Computed values

Q: What does HSE06 give for a (11-20)-oriented surface of BiGaTeO6 [#149] (t_film = 5.2 Å)?
A: The calculated bandgap is 3.81 eV.
In experiments on bulk BiGaTeO6 (P312), the band gap is 3.49 eV (298 K, UV-vis diffuse reflectance).